As measured, BaSi2 (P-3m1) has a = 4.065, c = 5.347 Å (polycrystal, powder XRD). We ran r2SCAN on EuGe2-type BaSi₂ and found that its lattice parameter a is 4.057 Å and its c is 5.378 Å.
We ran r2SCAN on Pb substituting for Ga in InGaAlBSb4 (Cm) (1 in 4) and found that its lattice parameter a is 16.00 Å, its length of lattice vector b is 4.283 Å, its c is 7.461 Å, its average of the 4 shortest interatomic distances from the doping site is 2.910 Å and its ΔV_atom/V_atom is 2.338 %.